DFT results

compound & symmetry & case & theory & result & experiment \\
\hline
RhCo & Cmmm & - & DFT-LDA & net spin moment 0.98 Bohr magnetons per atom & - \\
AlB5N6 & Amm2 & at 4 GPa & r²SCAN+rVV10 & calculated lowest direct bandgap 3.220 eV & - \\
WCrSiN & Pmm2 & - & LDA (VWN) & calculated VBM–CBM gap 0.00 eV & - \\
PdSi$_4$ & Ccce & - & PET-OMAD-S (machine-learned potential) & polycrystalline shear modulus in the Voigt-Reuss-Hill approximation 52.19 GPa; isotropic Young's modulus in the Voigt–Reuss–Hill (VRH) scheme 138.0 GPa; largest normal-mode wavenumber at the simulation cell's Brillouin-zone center 384.8 cm⁻¹; Poisson's ratio (Voigt–Reuss–Hill average) 0.322; polycrystalline longitudinal sound velocity 6.413 km/s; aggregate shear-wave velocity V$_S$ 3.287 km/s & - \\
AgGa & R$\bar{3}$m & - & GGA-PBEsol & enthalpy of formation -0.03 eV per atom & - \\
TiO$_2$-II & Pbcn & under biaxial strain of -0.75% in the (100) plane & Buckingham (force field) & V/N 9.9 Å3/atom & unstrained TiO2 (P42/mnm): volume = 10.41 Å³/atom (diffraction) \\
YAlO$_3$ & R$\bar{3}$c & - & SevenNet-0 (machine-learned potential) & total-energy difference E − E_I4/mcm -16.25 meV per atom & - \\
Ti$_2$MgS$_4$ & Fd$\bar{3}$m & under 9 GPa pressure & GGA-PBEsol & calculated VBM–CBM gap 0.00 eV & - \\
MoC & Cmcm & - & optB88-vdW & density of states within about 0.2 eV of the Fermi energy 0.506 states/eV per atom; mean Fermi speed 5.814 10⁵ m/s & - \\
Ga2SeS & R3m & - & DFT-LDA & hole effective mass (harmonic mean over directions) 0.275 mₑ & - \\
MoFe & Cmme & +2% [100] uniaxial strain & DFT-LDA & calculated VBM–CBM gap 0.00 eV & - \\
Li$_2$NbSe$_2$ & P$\bar{4}$m2 & P$\bar{4}$m2 ordering, 67% unlike pairs & r²SCAN & a 4.159 Å; lattice constant c 6.105 Å; density ρ 4.164 g/cm³; average nearest-neighbor distance 2.567 Å & - \\